crystal  space group  system  theory  remark  calculated E$_g$ (direct) [eV]  experiment
PbBrI  R$\bar{3}$m, No. 166  -  HSE06+D3  -  2.981  -
KTlCu4Nb2S8  Pm  -  HSE06  -  2.502  -
bcc SF6  Im-3m  -  rev-vdW-DF2  -  5.635  -
MgCd2STe2  C2  -  r2SCAN0  doubtful  2.159  -
SrBi2ZrO6  R3  at 4 GPa  GW (G0W0@HSE06)  -  4.471  -
CsCl-type CsBr  Pm$\bar{3}$m, No. 221  -  DD-r2SCANH  -  7.198  band gap = 7.5 eV (mean value)
TlAlPAs  R3m, No. 160  -  r2SCAN+D3(BJ)-ATM  -  0.420  -
magnesium scandium hafnium oxide MgSc$_2$HfO$_6$  R$\bar{3}$, No. 148  -  PBEsol  -  4.750  -
RbPtO6Cl  P312  -1% uniaxial strain along [0001]  PBEsol  -  1.736  -
CdHg$_2$In$_3$Sb$_3$Te$_3$  Cm, No. 8  -  B3PW91  -  0.666  -
PbSiS2Se2  C2  -  PBEsol  -  0.420  -
ordered RbHgTe$_{0.5}$Se$_{0.5}$  C2/m, No. 12  -  DSH+SOC  -  3.144  -
magnesium telluride MgTe  R3m, No. 160  -  B3LYP  -  3.715  MgTe (F-43m): band gap = 3.6 eV
ordered Mg$_{0.5}$Hg$_{0.5}$GeAs$_{1.5}$P$_{0.5}$  P1, No. 1  -  r2SCAN+rVV10  -  0.554  -
Sn$_2$PtS$_4$Se$_2$  C2/m, No. 12  -1% equibiaxial strain in (100)  GW (G0W0@HSE06)  -  2.232  -
lithium silver indium sulfide LiAgIn$_2$S$_4$  I$\bar{4}$, No. 82  -  HSE06  -  2.405  -